| Compound | Symmetry | System | experiment | Functional | Remark | Result |
|---|---|---|---|---|---|---|
| monoclinic Al2In2N3Sb | Cm | - | - | PET-MAD-S 1.6 (machine-learned potential) | - | lowest optical phonon at the zone centre (negative if imaginary) 75.27 cm⁻¹ |
| orthorhombic Cd2MgSe6Zn3 | Pmm2 | - | - | PBEsol | - | bulk modulus 57 GPa |
| tetragonal Nb2W3Zr | P4/mmm | - | - | PET-MAD-S 1.6 (machine-learned potential) | without LO-TO splitting | highest zone-center phonon frequency 222 cm-1 |
| CoSi2 | I4/mcm | on the lattice of CoGe2 | - | SevenNet-l3i5 (machine-learned potential) | - | highest zone-centre vibration of the computed cell 246.7 cm⁻¹ |
| hexagonal InTe (indium monotelluride) | P-6m2 | - | InTe (tetragonal TlSe-type, I4/mcm): band gap = 0.4 eV (77 K, scanning tunnelling spectroscopy) | r2SCANh | - | computed smallest direct gap 1.160 eV |
| trigonal Al4Ga2N3P3 | P3m1 | - | - | r2SCAN | - | volume 15.1 Å³/atom |
| rhombohedral ordered W0.5Mo0.5Te2 | R3m | - | - | LDA | - | formation energy -0.18 eV/atom |
| monoclinic MgPb2SSe3Sn | Pm | - | - | r2SCAN | doubtful: the gap is so narrow that the bands may be crossed or inverted | computed band gap 0.12 eV |
| trigonal Hg2Mg3S6Zn | P3m1 | - | - | r2SCAN | - | mean electron effective mass 0.20 m_e |
| monoclinic Na2S3ScSeY | Pm | - | - | AM05 | - | computed smallest direct gap 1.680 eV |
| monoclinic CdSSeZn | Cm | (001) in-plane biaxial strain of +1% | - | PBEsol | doubtful | mean electronic relative permittivity 6.835; long-wavelength refractive index (mean over directions) 2.614 |
| RbMgAgTe2 | I-4m2 | - | - | LDA | - | formation energy -0.77 eV/atom |
| rhombohedral Nb2InC (niobium indium carbide) | R-3m | - | - | HSE06 | - | density of states within about 0.2 eV of the Fermi level 0.367 states/eV per atom; mean Fermi velocity 5.482 10⁵ m/s |
| orthorhombic ordered Sn0.4Si0.6 | Imm2 | - | - | r2SCAN | - | density of states within about 0.2 eV of the Fermi level 0.047 states/eV per atom |
| rhombohedral Al2InN5Sc2 | R-3m | at 8 gigapascals | - | r2SCAN | - | lowest optical phonon at the zone centre (negative if imaginary) 109.5 cm⁻¹; mean lattice thermal conductivity at 300 K 16.52 W/(m K); lattice thermal conductivity across the c axis at 300 K 19.10 W/(m K); lattice thermal conductivity along the c axis at 300 K 11.35 W/(m K); mean lattice thermal conductivity at 300 K with a single isotope of each element 16.53 W/(m K) |
| zinc-blende ZnSe | F-43m | -3% uniaxial strain along [001] | unstrained ZnSe (F-43m): band gap = 2.58 eV (298 K, direct) | r2SCAN+D3(BJ)-ATM | - | computed smallest direct gap 1.848 eV |